Task: estimate the rev-vdW-DF2 result for gallium chloride (C2/m, No. 12).
Answer: formation energy -1.22 eV/atom
In experiments on it, the formation enthalpy is -525 kJ/mol (298 K, thermochemical tables).

Q: What does r²SCAN give for LaTiTaO6 (P312, No. 149)?
A: The formation energy is -3.47 eV/atom.

Q: What does r²SCAN give for beryllium diboride (Cmcm, No. 63)?
A: The formation energy is -0.11 eV/atom.
When BeB2 (phase not stated) is measured, the formation enthalpy is -15.5 kcal/mol (298 K).

Task: estimate the r²SCAN+rVV10 result for NaBaC8 (Pmmm, No. 47).
Answer: formation energy -0.01 eV/atom

Q: What does r²SCAN+rVV10 give for Ge3TeI2Br2 (Cm, No. 8)?
A: The formation energy is -0.31 eV/atom.

Q: What does r²SCAN give for LiCa2YO4 (Fmm2, No. 42)?
A: The formation energy is -3.16 eV/atom.

Task: estimate the r²SCAN result for Cs3KTe2 (Cmcm, No. 63).
Answer: formation energy -1.17 eV/atom

Task: estimate the r²SCAN result for CaZn2AsP (P2/m, No. 10).
Answer: formation energy -0.82 eV/atom

Q: What does r²SCAN give for CsK2AuO2 (Pnnm, No. 58)?
A: The formation energy is -1.15 eV/atom.

Task: estimate the r²SCAN result for perovskite mercury titanate (R-3c, No. 167).
Answer: formation energy -2.08 eV/atom

Task: estimate the r²SCAN result for SnCl3 (R-3).
Answer: formation energy -1.10 eV/atom

Task: estimate the r²SCAN+rVV10 result for cubic perovskite RbPaO3 (no spin).
Answer: formation energy -3.40 eV/atom